## CuGePS (space group R3m), strained +1.12% in shear between [11̄00] and [112̄0]
PET-OMAD-S (machine-learned potential) results
lowest optical phonon at the zone centre (negative if imaginary): 65.85 cm⁻¹

## double perovskite Ba₂ScNbO₆
GGA-PBEsol results
lowest optical phonon at the zone centre (negative if imaginary): 85.23 cm⁻¹
mean lattice thermal conductivity at 300 K: 5.710 W/(m K)
mean lattice thermal conductivity at 300 K with a single isotope of each element: 5.722 W/(m K)

## CrP (space group I4₁md), in the VP lattice
TASK results
density of states within about 0.2 eV of the Fermi level: 0.575 states/eV per atom
mean Fermi velocity: 2.779 10⁵ m/s
spin polarisation near the Fermi level: -15.27 %
largest spin moment on one atom: 2.125 μB

## CrB-type VB
MGGAC results
density of states within about 0.2 eV of the Fermi level: 0.278 states/eV per atom
mean Fermi velocity: 4.097 10⁵ m/s

## CsRb₂TlCl₄ (space group I4/mmm)
GGA-PBEsol results
elastic constant C33: 40.99 GPa
elastic constant C44: 4.33 GPa
highest zone-centre vibration of the computed cell: 146.3 cm⁻¹
Poisson's ratio (Hill average): 0.307
longitudinal speed of sound in a polycrystal: 2.709 km/s
transverse speed of sound in a polycrystal: 1.430 km/s

## CsAg2RhF6 (space group R-3), +0.8% uniaxial strain along [11-20]
optB88-vdW results
calculated smallest direct gap: 1.714 eV

## BaSb2B2O7 (space group R32)
HSE results
calculated smallest direct gap: 4.144 eV

## Hf₂TiSb (space group P4/mmm)
rVV10 results
density of states within about 0.2 eV of the Fermi level: 1.386 states/eV per atom
mean Fermi velocity: 2.135 10⁵ m/s
largest spin moment on one atom: 0.002 μB

## GaAsO4 (space group I41/amd)
HSE06+BSE results
refractive index at 589 nm with excitons: 2.042

## Mg₂Cd₃Se₃Te₂ (space group R3m), -3.6% strain along [0001], no Poisson relaxation
r²SCAN results
calculated smallest direct gap: 0.962 eV

## BeZnS₂ (space group P4̄m2)
LC-ωPBE results
remark: doubtful: it includes the strain energy of another functional's geometry
energy of mixing from ZnS and BeS in the F-43m structure: 33.19 meV/atom

## YScGa2O4Se2 (space group I4mm)
GGA-PBEsol results
mean electron mass: 0.23 electron masses

## Hf₂GaSb₃ (space group P4̄m2), P = 6 GPa
HISS results
remark: without LO-TO splitting
top optical phonon: 222 cm⁻¹

## AuCd-type MoIr, +2% (001) biaxial strain, out-of-plane dimension fixed
GGA-PBEsol results
mean distance to the nearest neighbour: 2.748 Å
shortest distance from Ir to its first shell of neighbours: 2.748 Å
longest distance from Ir to its first shell of neighbours: 2.809 Å

## CoGeN₂ (space group P6₃/mmc)
MACE-MPA-0 (machine-learned potential) results
remark: doubtful: it relaxed to a cell whose proportions differ from the given one's by over 8%
bulk modulus: 92 GPa

## Li₂BaTiO₄ (space group I4̄2m), -0.75% uniaxial deformation along [001]
HSE results
calculated band gap: 6.12 eV

## Ni₅SiAs (space group P4/mmm)
SevenNet-l3i5 (machine-learned potential) results
energy of formation: -0.37 eV per atom

## MnPd (space group P4/mmm)
GGA-PBEsol results
lattice constant a: 3.149 Å
lattice constant c: 2.863 Å
density: 9.436 g/cm³
mean distance to the nearest neighbour: 2.647 Å
experimental value: a = 2.877, c = 3.585 Å (diffraction)

## CsRbH2Cl4 (space group I422)
GGA-PBEsol results
mean electron mass: 0.42 electron masses

## NaN₃ (space group R3̄m)
GGA-PBEsol results
volume: 14.7 Å³ per atom

## AgCNS (space group Pnnm), +0.75% equibiaxial strain in (001)
HSE results
calculated smallest direct gap: 3.397 eV
energy relative to the unstrained cell: 0.143 meV/atom
mean in-plane stress, positive in tension: 0.136 GPa

## Ca₂Cu₂AsSb (space group P6̄m2), +2.4% equibiaxial strain in (101̄0)
MACE-MPA-0 (machine-learned potential) results
energy relative to the unstrained cell: 7.730 meV/atom
mean in-plane stress, positive in tension: 2.243 GPa

## ZrTe (space group P-6m2)
PET-OMAD-S (machine-learned potential) results
remark: without LO-TO splitting
top optical phonon: 210 cm⁻¹

## Mg2Hg4Se3S3 (space group P1)
HLE17 results
calculated band gap: 1.24 eV

## beta1-Cu₃Al (space group Fm3̄m), +1% equibiaxial strain in (111)
DFT-LDA results
density of states within about 0.2 eV of the Fermi level: 0.255 states/eV per atom
mean Fermi velocity: 12.08 10⁵ m/s
energy relative to the unstrained cell: 3.148 meV/atom
mean in-plane stress, positive in tension: 4.089 GPa

## La₄Mg₃Ga (space group R3̄m)
HSEsol+SOC results
density of states within about 0.2 eV of the Fermi level: 0.854 states/eV per atom

## L-Mg₂NF, -2% equibiaxial strain in (110)
GGA-PBEsol results
lowest optical phonon at the zone centre (negative if imaginary): 115.2 cm⁻¹
mean lattice thermal conductivity at 300 K: 15.89 W/(m K)
lattice thermal conductivity across the c axis at 300 K: 18.18 W/(m K)
lattice thermal conductivity along the c axis at 300 K: 11.33 W/(m K)
mean lattice thermal conductivity at 300 K with a single isotope of each element: 16.23 W/(m K)

## Na₂ZnSnSe₃S (space group Cm)
GGA-PBEsol results
mean electron mass: 0.18 electron masses

## MgPbSn₄Se₆ (space group P2/m), strained +1.2% in shear between [001] and [010]
GGA-PBEsol results
remark: without LO-TO splitting
top optical phonon: 195 cm⁻¹

## thortveitite-type Sc₂Ge₂O₇, -0.75% equibiaxial strain in (100)
rigid-ion Morse (force field) results
lowest optical phonon at the zone centre (negative if imaginary): 131.2 cm⁻¹

## IrPt (space group I4₁/amd)
GGA-PBEsol results
density of states within about 0.2 eV of the Fermi level: 1.145 states/eV per atom
mean Fermi velocity: 4.481 10⁵ m/s
Drude plasma energy (mean over directions): 7.369 eV
Drude plasma energy (in the basal plane): 8.074 eV
Drude plasma energy (along c): 5.702 eV
resistivity times mean free path, ρλ (mean over directions): 5.449 10⁻¹⁶ Ω m²

## Ca₄Zn₃HgAs₄ (space group P1)
r²SCAN results
density: 5.055 g/cm³
mean distance to the nearest neighbour: 2.687 Å
lattice constant a: 5.492 Å
lattice constant b: 7.878 Å
lattice constant c: 7.888 Å
mean distance from Zn to its 4 nearest neighbours: 2.603 Å